Experiment gives LiNiPO4 (Pnma) a = 10.032, b = 5.852, c = 4.678 Å (olivine, powder XRD, on the paper's own axes). optB86b-vdW gives lithium nickel phosphate (Pnma) a lattice constant a of 10.002 Å, a lattice constant b of 5.852 Å and a lattice constant c of 4.685 Å.
In experiments on CoSi2 (Fm-3m), a = 5.365 Å (cubic). r²SCAN+D4 gives fluorite-type cobalt disilicide (Fm-3m) a lattice constant a of 5.299 Å.
Experiment gives Cs5P5Se12 (P-4) a = 13.968, c = 7.546 Å (292 K, diffraction). optB88-vdW gives Cs5P5Se12 (P-4) a lattice constant a of 13.887 Å and a lattice constant c of 7.574 Å.
In the lab, PtAs2 (Pa-3) shows a = 6 Å (sperrylite, X-ray diffraction). OFR2 predicts that pyrite-type platinum diarsenide has a lattice constant a of 5.986 Å.
In experiments on ZrCl4 (P2/c), a = 6.361, b = 7.407, c = 6.256 Å (X-ray diffraction, on the paper's own axes). BEEF-vdW gives zirconium(IV) chloride (P2/c) a lattice constant a of 6.576 Å, a lattice constant b of 7.742 Å, a lattice constant c of 6.375 Å and a cell angle β of 108.57 degrees.
When YAlO3 (P63/mmc) is measured, a = 3.678, c = 10.52 Å (hexagonal). r²SCAN+D4 predicts that hexagonal yttrium orthoaluminate has a lattice constant a of 3.447 Å and a lattice constant c of 11.349 Å.
When Y3Ga5O12 (Ia-3d) is measured, a = 12.27 Å (garnet). rVV10 predicts that yttrium gallium garnet (Y3Ga5O12) has a lattice constant a of 12.457 Å.
PBE0 gives diindium tritelluride (Imm2) a lattice constant a of 4.411 Å, a lattice constant b of 13.318 Å and a lattice constant c of 6.336 Å.
In the lab, CdSnAs2 (I-42d) shows a = 6.09, c = 11.94 Å. PBE0 gives chalcopyrite CdSnAs2 (I-42d) a lattice constant a of 6.140 Å and a lattice constant c of 12.011 Å.
In experiments on Ag2MoO4 (Fd-3m), a = 9.28 Å (H1_1 (spinel type), diffraction). optB86b-vdW gives silver(I) molybdate (Fd-3m) a lattice constant a of 9.306 Å.
Experimentally, Ca5(BO3)3F (Cm) has a = 8.129, b = 16.051, c = 3.539 Å (diffraction structure determination, on the paper's own axes). r²SCAN+D3 gives Ca5(BO3)3F (Cm) a lattice constant a of 8.097 Å, a lattice constant b of 15.979 Å, a lattice constant c of 3.518 Å and a cell angle β of 100.76 degrees.
Measurements on LiCdP (F-43m) find a = 6.1 Å (MgAgAs type). HSE06 predicts that half-Heusler LiCdP (F-43m) has a lattice constant a of 6.089 Å.
As measured, Co2MnGe (Fm-3m) has a = 5.743 Å (L2_1 Heusler, bulk). LAK predicts that L21 Co2MnGe has a lattice constant a of 5.785 Å.
Experiment gives SnO2 (P42/mnm) a = 4.72, c = 3.16 Å (rutile type). AM05 gives rutile stannic oxide a lattice constant a of 4.776 Å and a lattice constant c of 3.207 Å.
LDA predicts that Ti3O5(OH)2 (C2/m) has a lattice constant a of 15.496 Å, a lattice constant b of 3.703 Å, a lattice constant c of 9.267 Å and a cell angle β of 98.55 degrees.
In experiments on Tb3Fe5O12 (Ia-3d), a = 12.436 Å (garnet, 298 K). vdW-DF3-opt2 predicts that TbIG (terbium iron garnet) has a lattice constant a of 12.336 Å.
Experimentally, ZnCr2O4 (Fd-3m) has a = 8.317 Å (cubic spinel, powder, 300 K, X-ray diffraction). HSE06+D3 predicts that zincochromite (zinc chromite) has a lattice constant a of 8.268 Å.
Measurements on Pr2O3 (P-3m1) find a = 3.85, c = 6 Å (A-type (hexagonal La2O3 type)). r²SCANh predicts that A-type Pr2O3 (P-3m1) has a lattice constant a of 3.889 Å and a lattice constant c of 6.076 Å.
In experiments on NbFe2 (P63/mmc), a = 4.84, c = 7.88 Å (C14). revTPSS predicts that C14 Laves phase NbFe2 (P63/mmc) has a lattice constant a of 4.742 Å and a lattice constant c of 7.829 Å.
Experimentally, Gd (P63/mmc) has a = 3.634, c = 5.781 Å (hcp). vdW-DF2 predicts that hcp gadolinium metal has a lattice constant a of 3.697 Å and a lattice constant c of 5.901 Å.
When CdSb (Pbca) is measured, a = 6.471 Å (286 K, on the paper's own axes). rVV10 gives cadmium antimonide (Pbca) a lattice constant a of 6.674 Å, a lattice constant b of 8.447 Å and a lattice constant c of 8.738 Å.
Experiment gives CeRu4P12 (Im-3) a = 8.042 Å (polycrystal, X-ray diffraction). PBE+D3 gives filled skutterudite CeRu4P12 a lattice constant a of 8.002 Å.
As measured, CuZn (Pm-3m) has a = 2.94 Å (β', B2, phase below 450 °C). B3LYP predicts that β-brass (CuZn) has a lattice constant a of 3.009 Å.
In the lab, CaMgSiO4 (Pnma) shows a = 11.11, b = 6.389, c = 4.828 Å (diffraction, on the paper's own axes). revPBE+D3 gives calcium magnesium orthosilicate olivine a lattice constant a of 11.074 Å, a lattice constant b of 6.378 Å and a lattice constant c of 4.830 Å.
Experimentally, ZrCr2 (Fd-3m) has a = 7.207 Å (C15 Cu2Mg type, high-temperature phase). optB88-vdW predicts that alpha-ZrCr2 has a lattice constant a of 7.113 Å.
In experiments on UAs2 (P4/nmm), a = 3.962, c = 8.132 Å (Cu2Sb type). BLYP gives uranium diarsenide (P4/nmm) a lattice constant a of 4.072 Å and a lattice constant c of 8.376 Å.
As measured, CaS (Fm-3m) has a = 5.69 Å (powder, X-ray diffraction). PBE0 predicts that rock-salt calcium sulphide has a lattice constant a of 5.696 Å.
When NdB6 (Pm-3m) is measured, a = 4.12 Å (CaB6 type (D2_1)). PBE+D3 gives neodymium hexaboride (Pm-3m) a lattice constant a of 4.104 Å.
Experimentally, CeTe3 (Cmcm) has b = 26.02 Å (single crystal, X-ray diffraction, on the paper's own axes). r²SCAN+D4 gives cerium tritelluride (Cmcm) a lattice constant a of 4.398 Å, a lattice constant b of 26.290 Å and a lattice constant c of 4.395 Å.
Measurements on ZnGeP2 (I-42d) find a = 5.465 Å. r²SCAN+D3 predicts that chalcopyrite-type ZGP has a lattice constant a of 5.419 Å and a lattice constant c of 10.676 Å.
Measurements on ZrSe3 (P21/m) find a = 5.415, b = 3.753, c = 9.473 Å (295 K, powder X-ray diffraction, on the paper's own axes). PBE gives zirconium triselenide (P21/m) a lattice constant a of 5.484 Å, a lattice constant b of 3.780 Å, a lattice constant c of 10.306 Å and a cell angle β of 96.09 degrees.
As measured, CdSiAs2 (I-42d) has a = 5.884, c = 10.882 Å (chalcopyrite, 298 K). LDA predicts that chalcopyrite CdSiAs2 (I-42d) has a lattice constant a of 5.809 Å and a lattice constant c of 10.905 Å.